TiNa2Cl6 (P-3m1) was studied in r²SCAN+U+rVV10, where its shear elastic modulus equals 12 GPa and its Young's modulus equals 31 GPa. a (310)-oriented Sn2Cu4Sr surface (I4/mcm) was studied in DFT-r2SCAN, where its surface energy γ equals 0.90 J m-2. NaCuAl2Te4 (I-42m) (element: Cu) was studied in r²SCAN+rVV10, where its minimum r2SCAN+vdW frequency of the Γ-point optical and cell-doubling zone-boundary phonons equals 29 1/cm. Cd17K2 (R-3m) was studied in DFT-PBEsol, where its K0 equals 45 GPa. PtI2 (Im-3m) was studied in DFT-HSE06, where its calculated min. direct gap equals 0.79 eV and its calculated band gap with SOC equals 0.84 eV. Within DFT-r2SCAN, AlPt2Si3 (P-4m2) is found to have a shear elastic modulus of 44 GPa and a Young's modulus of 122 GPa. a (001)-oriented Pb2La5Ge2 surface (Cmce) was studied in DFT-r2SCAN, where its surface energy γ equals 0.77 J m-2. Within DFT (LDA), rock-salt YTe (Fm-3m) is found to have a K0 of 74 GPa. When it is measured, the bulk modulus is 67 GPa (powder, high-pressure energy-dispersive XRD). Within PBEsol, with the gap widened to HSE06's, AlTe (P63/mmc) (carriers: electrons) is found to have a high-frequency dielectric constant with the band gap corrected to the HSE06 value of 7.2 and a static permittivity εs (HSE06-corrected band gap) of 8.7. Within DFT-r2SCAN, OsSi2 (P4/mmm) is found to have an average volume per atom of 14.6 Å³ per atom. Within DFT-r2SCAN, TaTiNdO6 (Pna21) is found to have an average volume per atom of 12.3 Å³ per atom. Within r²SCAN+rVV10, Al2KCsO4 (Pbca) is found to have a K0 of 77 GPa. Within DFT-r2SCAN, Bi2O2Te (I4/mmm) is found to have a K0 of 80 GPa. Within r²SCAN+rVV10, Sc3P2Te (P63/mmc) is found to have a mass density of 4.37 g/cm^3, a formation energy with respect to competing phases of -9 meV atom⁻¹, a cohesion energy of 5.38 eV/atom and a DOS at the Fermi level of 0.27 per eV per atom. WAlSi2ON4F (R3m) was studied in DFT-r2SCAN, where its mass density equals 5.58 g/cm^3, its formation energy with respect to competing phases equals 70 meV atom⁻¹ and its cohesion energy equals 6.15 eV/atom. SrGa2P2 (P2/m) was studied in G₀W₀@r²SCAN, where its onset energy of fast electron-initiated impact ionization (G0W0) equals 4.7 eV, its onset of fast hole impact ionization (II) in one-shot GW equals 5.0 eV, its hot-electron lifetime 15 eV above the conduction band edge (G0W0) equals 0.43 fs and its calculated G0W0 band gap used for the impact ionization rates equals 1.25 eV.